* BaTa₂Se₃S₃ (No. 8): GGA-PBEsol average volume per atom 27.3 Å^3/atom
* VCoGe (No. 62): GGA-PBEsol average volume per atom 12.4 Å^3/atom
* Gd₂Si₂O₇ (No. 14): rigid-ion Morse (force field) average volume per atom 13.4 Å^3/atom; vs lab value: Gd2Si2O7 (P-1): volume 12.29 Å³/atom (diffraction)
* SrCuSn2 (Cmcm): PET-OMat-S (machine-learned potential) average volume per atom 26.1 Å^3/atom; vs lab value: volume 25.24 Å³/atom (diffraction)